WC gives monoclinic Sr2LuSbO6 (C2/m) a calculated bandgap energy of 3.42 eV. HSE gives α-tin monoselenide (uniaxial strain ∥ [001]: -0.75%) a calculated bandgap energy of 1.12 eV. In the lab, unstrained SnSe (Pnma) shows a band gap of 0.88 eV (polycrystal, 95% dense, UV-Vis-NIR reflectance). TASK predicts that triclinic C6H3I2NSe3 (P-1) has a calculated bandgap energy of 0.79 eV. LDA predicts that VOCl3 (Aem2) has a calculated bandgap energy of 2.44 eV. HSE predicts that orthorhombic LaPdPtGe2 (F222) (ordered, space group F222) has a calculated bandgap energy of 0.00 eV. GW (G0W0 from r2SCAN) predicts that rhombohedral ordered In0.75Ga0.25Se (R3m) (+1% (0001) biaxial strain) has a calculated bandgap energy of 1.15 eV. HISS+SOC predicts that orthorhombic La2Cu2AlGa5 (Amm2) (uniaxial strain ∥ [001]: -1.2%) has a calculated bandgap energy of 0.00 eV. SCAN+rVV10 gives trigonal AuAg2SnBi (P3m1) a calculated bandgap energy of 0.00 eV. r²SCAN gives monoclinic Sn2HgC3N6 (C2/m) (remark: doubtful) a calculated bandgap energy of 1.63 eV. HLE17 predicts that tetragonal SrPt2AlGe (P4/nmm) has a calculated bandgap energy of 0.00 eV. HLE17 gives hexagonal CoNi5 (P-62m) a calculated bandgap energy of 0.00 eV. LDA predicts that C5H5F3Zr (P21/m) (at 1.5 GPa) has a calculated bandgap energy of 4.22 eV.